{"formula": "SrLaO2I", "sg": "Cmcm", "xc": "HSE06", "computed energy band gap [eV]": 4.56}
{"formula": "NbOCl2 (niobium(IV) oxychloride)", "sg": "#5", "xc": "vdW-DF2", "computed energy band gap [eV]": 0.86}
{"formula": "Cr3Pt", "sg": "#63", "xc": "r2SCAN", "computed energy band gap [eV]": 0.00}
{"formula": "CsLi3Te2", "sg": "P4/nmm", "xc": "HSE06", "computed energy band gap [eV]": 3.06}
{"formula": "RaTiO3", "sg": "Cmcm", "xc": "DD-r²SCANH with spin-orbit coupling", "computed energy band gap [eV]": 5.74}
{"formula": "K2Sn(CO3)2", "sg": "#166", "xc": "r²SCANh", "computed energy band gap [eV]": 3.53}
{"formula": "Cs4NiO5", "sg": "P-1", "xc": "r²SCAN+U", "computed energy band gap [eV]": 0.20}
{"formula": "(C2H6SBr)2(TeBr6)", "sg": "P-1", "xc": "r²SCAN+D4", "computed energy band gap [eV]": 2.21}
{"formula": "ZnTiN2 (zinc titanium nitride)", "sg": "#33", "xc": "HSE06", "computed energy band gap [eV]": 3.54}
{"formula": "Li3V3O8", "sg": "#5", "xc": "r2SCAN", "computed energy band gap [eV]": 0.44}
{"formula": "ZrTiSe4", "sg": "P2/m", "xc": "HSE06", "computed energy band gap [eV]": 0.40}
{"formula": "Cs2(OH)2·H2O", "sg": "#44", "xc": "HSE06", "computed energy band gap [eV]": 5.50}
{"formula": "calcite-type indium(III) borate", "experiment": "band gap = 5.4 eV (powder)", "xc": "HSE06", "computed energy band gap [eV]": 4.79}
{"formula": "CsSnBSe3", "sg": "#146", "xc": "HSE06", "computed energy band gap [eV]": 1.63}
{"formula": "marcasite-type FeP2", "sg": "Pnnm", "experiment": "band gap = 0.37 eV", "xc": "DD-r²SCANH", "computed energy band gap [eV]": 1.10}
{"formula": "SnClF (stannous chlorofluoride)", "sg": "#62", "xc": "r²SCAN+rVV10", "computed energy band gap [eV]": 3.27}
{"formula": "BaPbWO5", "sg": "#12", "xc": "r2SCAN", "computed energy band gap [eV]": 3.15}
{"formula": "NaTlZn2F6", "sg": "#123", "xc": "r²SCAN+rVV10", "computed energy band gap [eV]": 4.42}
{"formula": "CsSbTeO6", "sg": "#74", "xc": "PBE", "computed energy band gap [eV]": 0.65}
{"formula": "K3Fe2Cl7F2", "sg": "Cm", "xc": "r²SCAN+U+rVV10", "computed energy band gap [eV]": 1.94}
{"formula": "IrTeI", "sg": "P21/m", "xc": "r²SCAN+D3", "computed energy band gap [eV]": 0.86}
{"formula": "LuSc(BO3)2", "sg": "#167", "xc": "PBE", "computed energy band gap [eV]": 4.51}
{"formula": "Cd3PI3", "sg": "#6", "xc": "HSE06", "computed energy band gap [eV]": 2.31}
{"formula": "GeSb4Te4", "sg": "#164", "xc": "vdW-DF3-opt2", "computed energy band gap [eV]": 0.00}
{"formula": "TaI2Br3", "sg": "#59", "xc": "HSE06", "computed energy band gap [eV]": 2.72}
{"formula": "Th(SO4)(SeO3)", "sg": "#31", "xc": "HSE06 with spin-orbit coupling", "computed energy band gap [eV]": 6.43}
{"formula": "ScNbO3(TeO3)", "sg": "#143", "xc": "HSE06", "computed energy band gap [eV]": 3.76}
{"formula": "NaZnAs", "sg": "#194", "xc": "HSE06", "computed energy band gap [eV]": 1.25}
{"formula": "Rb2LiScSb2", "sg": "Ibam", "xc": "HSE06", "computed energy band gap [eV]": 1.52}
{"formula": "AlO(OH)", "sg": "Fdd2", "xc": "HSE06", "computed energy band gap [eV]": 7.93}
{"formula": "Hf4CuSi2", "sg": "#65", "xc": "r2SCAN", "computed energy band gap [eV]": 0.00}
{"formula": "HgBr2 (mercury dibromide)", "sg": "#62", "experiment": "HgBr2 (Cmc21): band gap = 3.3 eV", "xc": "DD-r²SCANH with spin-orbit coupling", "computed energy band gap [eV]": 4.12}